monoclinic Mo2Re2TaTi (Pm), 2:2 superlattice by PET-OMAD-S (machine-learned potential) => bulk elastic modulus 240 GPa
Pt4NiCu3 (P4/mmm) by DFT (PBEsol) => ρ 16.23 g/cm3, average nearest-neighbour interatomic distance 2.613 angstrom, length of lattice vector a 3.847 angstrom, unit cell dimension c 7.116 angstrom, average distance from Pt to its 8 nearest neighbors 2.620 angstrom
cubic ZnFe4Ti (F-43m) by v2-sregTM (remark: doubtful) => magnetic moment per atom 0.97 Bohr magnetons per atom
SrZnIn2Sn (I4mm) by DFT (r2SCAN) => mean atomic volume 26.6 Å3/atom
monoclinic ordered YSn0.5Ge0.5 (C2/m), 2:2 superlattice by DFT (PBEsol) => bulk elastic modulus 78 GPa
Mn2CoSn (F-43m) by DFT (r2SCAN) => electronic density of states near the Fermi level (within about 0.4 eV) 0.784 states/eV per atom, near-EF spin polarization -54.31 %, maximum local spin moment 3.480 Bohr magnetons
orthorhombic Ni5Cu5Ti2 (Pmmm), 1:1 superlattice by EAM (force field) => mean atomic volume 12.1 Å3/atom
rhombohedral Al2Ni2Ti (R3m) by DFT (PBEsol) => calculated band gap 0.00 eV
orthorhombic ordered Mo0.5W0.5Ge2 (Cmmm), 1:1 superlattice by DFT (PBEsol) => electronic density of states near the Fermi level (within about 0.4 eV) 0.271 states/eV per atom
trigonal AlAuNiHf (P-3m1) by PET-OMat-S (machine-learned potential) => mean atomic volume 16.5 Å3/atom
zinc blende Si0.5Ge0.5 by DFT (r2SCAN) => length of lattice vector a 5.544 angstrom, ρ 3.927 g/cm3, average nearest-neighbour interatomic distance 2.400 angstrom, average distance from Ge to its 4 nearest neighbors 2.400 angstrom
D019 WIr3 (P63/mmc) by DFT (r2SCAN) => mean atomic volume 14.5 Å3/atom [observed: volume = 14.35 Å³/atom (diffraction)]
orthorhombic InNi2Cu2Y (Imm2), 1:1 superlattice by DFT (r2SCAN) => electronic density of states near the Fermi level (within about 0.4 eV) 0.598 states/eV per atom
MgHfZrIn (Pmmm), 2 + 2 superlattice by hybrid DFT (HSE06) => electronic density of states near the Fermi level (within about 0.4 eV) 0.651 states/eV per atom
rhombohedral ordered Mg0.5Zn0.5CN2 (R-3m), 1:1 superlattice by DFT (PBEsol) => mean atomic volume 10.7 Å3/atom
rhombohedral NiCoIr2Sc4 (R-3m), 2:2 superlattice by MACE-MPA-0 (machine-learned potential) => mean atomic volume 16.4 Å3/atom